According to r²SCAN+D3(BJ)-ATM, CaSiTeO6 (space group P-6c2, no. 188) has a volume of 11.8 A^3/atom.

According to rMS-RPBEl, ordered NiSn1.25Ge0.75 (space group P-43m, no. 215) (uniaxial strain ε = +2.4% along [001]) (remark: doubtful) has a N(E) within ~0.4 eV of EF of 0.380 states/eV per atom.

According to PBEsol, LuCu4Ga (space group Cmmm, no. 65) has a ΔHf of -0.29 eV atom⁻¹.

At the HSE06 level, NiAuIn (space group Imma, no. 74) shows a ΔHf of -0.15 eV atom⁻¹.

At the PET-OMAD-S (machine-learned potential) level, MgZnO2 (space group P-4m2) shows a directionally averaged lattice thermal conductivity κL at 300 K of 38.76 W/(m K), a κL (⊥ c, 300 K) of 42.58 W/(m K), a c-axis κ_lat at 300 K of 31.11 W/(m K) and an orientation-averaged phonon thermal conductivity at 300 K for isotopically pure material of 42.07 W/(m K).

At the PBEsol level, La4PAsSb2 (space group P2/m) (+1% uniaxial strain along [001]) shows a N(E) within ~0.2 eV of EF of 0.154 states/eV per atom, a strain energy of 0.740 meV/atom and a uniaxial stress (tension positive) of 0.741 GPa.

According to MACE-MPA-0 (machine-learned potential), RbFeF6 (space group R-3m, no. 166) (constrained to the RbRuF6 lattice) has a frequency of the lowest Γ-point optical mode (negative values denote imaginary frequencies) of 29.26 cm^-1.

According to rVV10, hexagonal PtSn has a volume of 21.6 A^3/atom. When it is measured, the volume is 19.81 Å³/atom (diffraction).

At the PBEsol level, Tl2H2IBr3 (space group Fmm2, no. 42) shows an orientationally averaged effective hole mass (harmonic average) of 0.468 m_0, a Hill shear modulus of 6.49 GPa, an E_VRH of 17.18 GPa, a highest zone-center phonon frequency of the computed cell of 1121 cm^-1, an excess enthalpy over a mechanical mixture of I4/mcm TlHBr2 and I4/mcm TlHI2 of 4.395 meV/atom and a Poisson's ratio (Voigt–Reuss–Hill average) of 0.323.

According to HSE06, ordered AuHgScTe0.5S2.5 (space group P1, no. 1) has a frequency of the lowest Γ-point optical mode (negative values denote imaginary frequencies) of 20.41 cm^-1.

At the LDA level, AuInSn (space group P4_2/mmc, no. 131) (remark: without LO-TO splitting) shows a highest optical phonon frequency at Γ of 161 cm^-1.

At the WC level, InAl5Sb6 (space group C222, no. 21) (remark: doubtful: it includes the strain energy of another functional's geometry) shows a ΔHf of -0.12 eV atom⁻¹.

At the HSE06 level, In2Si2S3O3 (space group P1, no. 1) shows a frequency of the lowest Γ-point optical mode (negative values denote imaginary frequencies) of 58.95 cm^-1.

At the r2SCAN level, LiBaBi (space group P4/nmm, no. 129) shows a ΔHf of -1.04 eV atom⁻¹.

According to rev-vdW-DF2, PtNi2Si4 (space group R-3m, no. 166) (at a pressure of 3 GPa) has a N(E) within ~0.2 eV of EF of 0.276 states/eV per atom.

At the PBEsol level, Mg2Sc2Ir4B (space group I4/mmm, no. 139) shows a K0 of 164 GPa.